Task: estimate the PBE0 result for Zr$_2$InC MAX phase.
Answer: volume 18.2 Å³ per atom

Task: estimate the DFT (r2SCAN) result for ilmenite MgTiO$_3$.
Answer: formation enthalpy -3.24 eV atom⁻¹
As measured, MgTiO3 (R-3) has a formation enthalpy of -3.2619 eV/atom.

Task: estimate the HSE06+D3 result for monoclinic CuO in C2/c.
Answer: theoretical energy band gap 2.81 eV

Task: estimate the revPBE+D3 result for Li$_2$EuGeS$_4$ in I$\bar{4}$2m, No. 121.
Answer: volume 19.3 Å³ per atom

Q: What does PBE0 give for PrPt in Pnma, No. 62?
A: The a-axis lattice constant is 7.355 Å, the b-axis lattice constant is 4.691 Å and the c is 5.722 Å.

Q: What does DFT-LDA give for SmAlO3 in Pnma?
A: The a-axis lattice constant is 5.230 Å, the b-axis lattice constant is 7.382 Å and the c is 5.227 Å.
In experiments on it, a = 5.29, b = 7.474, c = 5.291 Å (diffraction, on the paper's own axes).

Q: What does DFT (r2SCAN) give for ZrSe$_3$ in P2$_1$/m, No. 11?
A: The low-frequency dielectric constant is 11.8.

Q: What does PBE0 give for cubic perovskite TlMnCl$_3$?
A: The incompressibility is 36 GPa.

Task: estimate the DFT (r2SCAN) result for Cs2TlAgBr6 in Fm-3m.
Answer: a-axis lattice constant 11.158 Å
As measured, it has a = 11.08 Å.

Task: estimate the r2SCANh result for m-GaTe.
Answer: a-axis lattice constant 18.260 Å, b-axis lattice constant 4.090 Å, c 10.820 Å and angle between the a and c axes 107.77 degrees
In the lab, it shows a = 17.404, b = 4.077, c = 10.456 Å (on the paper's own axes).

Task: estimate the HSEsol result for Ba$_2$YCu$_3$O$_7$ in Pmmm, No. 47.
Answer: incompressibility 132 GPa
As measured, Ba2YCu3O7 (Pmmm) has a bulk modulus of 106 GPa (powder, 0 K, ultrasonic pulse-echo).

Q: What does AM05 give for D03-ordered Fe$_3$Al?
A: The C33 is 248 GPa, the C44 is 161 GPa and the C66 is 161 GPa.
Measurements on Fe3Al (Fm-3m) find a C44 of 124.8 GPa (DO3).

Task: estimate the BLYP result for rock-salt CsF.
Answer: incompressibility 19 GPa
As measured, CsF (Fm-3m) has a bulk modulus of 23.89 GPa (NaCl structure, 298 K, from single-crystal elastic constants).

Q: What does optB86b-vdW give for epsilon-FeSi in P213?
A: The C33 is 391 GPa, the C44 is 158 GPa and the C66 is 158 GPa.
Experiment gives FeSi (P213) a C44 of 125.2 GPa (single crystal, 300 K).

Task: estimate the r2SCAN+rVV10 result for antifluorite Mg$_2$Si (remark: without LO-TO splitting).
Answer: maximum zone-center phonon frequency (no LO-TO splitting) 287 1/cm
When it is measured, the highest zone-centre phonon is 266.9 cm⁻¹ (300 K, infrared-active TO mode).

Q: What does rev-vdW-DF2 give for titanite-type CaSi$_2$O$_5$?
A: The formation enthalpy is -3.02 eV atom⁻¹.
Experiment gives CaSi2O5 (P-1) a formation enthalpy of -2483 kJ/mol, or -3.217 eV per atom (by high-temperature oxide melt calorimetry).

Task: estimate the vdW-DF3-opt2 result for vacancy-ordered double perovskite Cs$_2$TeI$_6$.
Answer: theoretical direct band gap 1.43 eV

Task: estimate the vdW-DF3-opt2 result for beta-PdH.
Answer: a-axis lattice constant 4.105 Å
Experiment gives it a = 4.095 Å (powder, 100 K, X-ray diffraction).

Task: estimate the PBE0 result for zinc-blende MnS.
Answer: highest phonon frequency as q → 0 including the nonanalytic term 346 1/cm and wavenumber of the LO mode at the zone centre 346 1/cm

Q: What does DFT (r2SCAN) give for ScNi$_2$ in Fd$\bar{3}$m, No. 227?
A: The formation enthalpy is -0.49 eV atom⁻¹.
Experimentally, it has a formation enthalpy of -129 kJ/mol (give or take 0.024, by direct synthesis calorimetry).

Task: estimate the PBE+D3 result for monoclinic CuF$_2$.
Answer: formation enthalpy -1.45 eV atom⁻¹
Experiment gives it a formation enthalpy of -539 kJ/mol (298 K).

Task: estimate the DFT (PBE) result for KAg2PS4 in I-42m.
Answer: formation enthalpy -0.48 eV atom⁻¹

Q: What does DFT (PBEsol) give for PbFCl-type LaOCl?
A: The volume is 18.9 Å³ per atom.
Experiment gives LaOCl (P4/nmm) a volume of 19.46 Å³/atom (diffraction).

Q: What does PBE0 give for LiOH in P4/nmm?
A: The formation enthalpy is -1.61 eV atom⁻¹.
Experimentally, it has a formation enthalpy of -484.9 kJ/mol (tetragonal, 298 K).